First-principles data

## LiVO3 (space group P21/m), no spin
DFT-r2SCAN results
calculated band gap: 2.61 eV
lab value: LiVO3 (C2/c): band gap 3.1 eV (powder, 295 K, diffuse reflectance)

## niobium oxytrifluoride (NbOF3) (space group No. 79), gap: HSE06
the Bethe-Salpeter equation (on r2SCAN's bands, from HSE06's gap) results
photon energy of the first bright exciton (counted from HSE06's gap): 3.92 eV

## Li4PbO4 (space group Cmcm)
DFT-PBE results
volume: 11.3 Å³/atom
lab value: volume 10.99 Å³/atom (diffraction)

## Na2ZnH4 (space group I-42d)
DFT-r2SCAN results
density: 1.94 g/cm³
energy above competing phases: 15 meV/atom
cohesive energy: 2.07 eV/atom

## tantalum phosphide (TaP) (space group No. 187)
DFT-PBE results
density: 11.05 g/cm³
cohesive energy: 6.76 eV/atom
states at Fermi level: 0.15 per eV per atom
lab value: TaP (I41md): density 11.1 g/cm³ (given as specific gravity)

## barium thiocyanate (Ba(SCN)2) (space group No. 15)
DFT-HSE06 results
calculated band gap: 5.12 eV

## lithium disilicate (Li2Si2O5) (space group No. 1)
DFT-PBEsol results
magnetic moment: 0.00 μB/atom

## Sc2Mo3Zn (space group P63/mmc)
DFT-PBE results
formation energy: -0.06 eV/atom

## lithium silver oxide Li5AgO3 (space group No. 166)
DFT-PBE results
density: 3.49 g/cm³
energy above competing phases: 175 meV/atom
cohesive energy: 3.61 eV/atom
states at Fermi level: 0.15 per eV per atom

## FeAgOBr2 (space group No. 29)
r2SCAN+U+rVV10 results
formation energy: -0.82 eV/atom

## Cs5CuAs2 (space group R-3m)
HSE06, on r2SCAN+rVV10's cells results
HSE06 gap's slope with pressure: -71.6 meV per GPa

## CaSr3SiI4 (space group No. 12)
DFT-HSE06 results
calculated band gap: 0.86 eV

## Gd3ONSe2 (space group No. 12)
DFT-r2SCAN results
volume: 21.4 Å³/atom

## mercury cobalt palladium selenide Hg2CoPd3Se6 (space group No. 164)
PBEsol+DMFT at 600 K with a fixed double counting, paramagnetic results
paramagnet's gap by DMFT: 0.0 eV
mass enhancement by DMFT: 1.2
electronic heat capacity coefficient γ by DMFT, per formula unit: 15.9 mJ/(mol K²)
largest instantaneous local moment along one axis by DMFT: 1.42 μB
paramagnet's largest lasting local moment along one axis by DMFT: 0.4 μB

## cesium manganese niobium oxide CsMnNbO4 (space group No. 82)
r2SCAN+U results
magnetic moment: 0.00 μB/atom

## niobium nickel boride NbNi2B2 (space group No. 12)
DFT-PBE results
magnetic moment: 0.00 μB/atom